Simulation summary

We ran r2SCAN meta-GGA on TiFe4S4 (space group I4/m, #87) (remark: doubtful) and found that its mass per unit volume is 4.731 g cm⁻³, its average nearest-neighbor distance ⟨dNN⟩ is 2.374 Å, its cell parameter a is 9.075 Å, its lattice parameter c is 3.405 Å, its average distance from Ti to its 5 nearest neighbors is 2.515 Å and its average distance from Fe to its 5 nearest neighbors is 2.448 Å.

When antiperovskite Sc3InN (space group Pm-3m) (-3.6% uniaxial strain along [110]) is calculated with r2SCAN meta-GGA, the mass per unit volume is 5.067 g cm⁻³, the average nearest-neighbor distance ⟨dNN⟩ is 2.373 Å, the shortest Sc–X distance (X in the first shell) is 2.195 Å, the first-shell Sc bond distance (max.) is 2.244 Å and the strain averaged over the two transverse directions is 0.704 %.

We ran r2SCAN meta-GGA on pyrite-type SiN2 (biaxially strained by -2.4% in the (001) plane) and found that its mass per unit volume is 4.429 g cm⁻³, its average nearest-neighbor distance ⟨dNN⟩ is 1.588 Å, its shortest N–X distance (X in the first shell) is 1.459 Å, its first-shell N bond distance (max.) is 1.459 Å and its perpendicular strain ε⊥ along the (001) normal is 0.906 %.

We ran HSE06+D3 on H3OCl (space group R3m, #160) and found that its mass per unit volume is 1.555 g cm⁻³, its average nearest-neighbor distance ⟨dNN⟩ is 1.193 Å, its cell parameter a is 4.825 Å and its average distance from the Cl site to its 3 nearest neighbors is 1.922 Å.

We ran r2SCAN meta-GGA on RbGaPH (space group P63mc, #186) and found that its mass per unit volume is 3.617 g cm⁻³, its average nearest-neighbor distance ⟨dNN⟩ is 2.090 Å, its cell parameter a is 3.956 Å, its lattice parameter c is 12.68 Å and its average distance from the Ga site to its first coordination shell is 1.632 Å.

We ran r2SCAN meta-GGA on RuPt2AgAl2 (space group P-4m2, #115) and found that its mass per unit volume is 10.33 g cm⁻³, its average nearest-neighbor distance ⟨dNN⟩ is 2.551 Å, its cell parameter a is 4.137 Å, its lattice parameter c is 6.134 Å and its average distance from the Ag site to its 4 nearest neighbors is 2.657 Å.

When SrCaAuSb (space group F-43m, #216) is calculated with HSE06 hybrid DFT, the mass per unit volume is 6.453 g cm⁻³, the average nearest-neighbor distance ⟨dNN⟩ is 3.341 Å, the cell parameter a is 7.717 Å and the average distance from the Sb site to its 8 nearest neighbors is 3.341 Å.

When CoAu (space group P4/nmm, #129) is calculated with DFT (PBEsol), the mass per unit volume is 15.34 g cm⁻³, the average nearest-neighbor distance ⟨dNN⟩ is 2.536 Å, the cell parameter a is 2.743 Å, the lattice parameter c is 7.361 Å and the average distance from the Co site to its 13 nearest neighbors is 2.654 Å.

When Hf2TiGeO8 (space group Cmm2) is calculated with r2SCAN meta-GGA, the mass per unit volume is 7.489 g cm⁻³, the average nearest-neighbor distance ⟨dNN⟩ is 1.951 Å, the cell parameter a is 6.603 Å, the unit-cell parameter b is 6.608 Å, the lattice parameter c is 6.154 Å and the average distance from the Ti site to its 6 nearest neighbors is 1.973 Å.

We ran DFT (PBEsol) on PtCo2NiGe2 (space group Pmm2, #25) and found that its mass per unit volume is 11.26 g cm⁻³, its average nearest-neighbor distance ⟨dNN⟩ is 2.346 Å, its average distance from Ni to its 9 nearest neighbors is 2.464 Å and its average distance from Co to its 9 nearest neighbors is 2.544 Å.

We ran HSE06 hybrid DFT on ilmenite-type zinc tin trioxide and found that its mass per unit volume is 6.749 g cm⁻³, its average nearest-neighbor distance ⟨dNN⟩ is 2.033 Å, its cell parameter a is 5.293 Å, its lattice parameter c is 14.12 Å and its average distance from the Zn site to its 6 nearest neighbors is 2.172 Å. Measurements on it find a = 5.284, c = 14.091 Å (powder, X-ray diffraction).

We ran DFT (PBEsol) on V4Mo2N3 (space group C2, #5) and found that its mass per unit volume is 7.477 g cm⁻³, its average nearest-neighbor distance ⟨dNN⟩ is 1.985 Å, its cell parameter a is 4.948 Å, its unit-cell parameter b is 8.555 Å, its lattice parameter c is 4.594 Å and its lattice angle β of the conventional cell is 91.22 deg.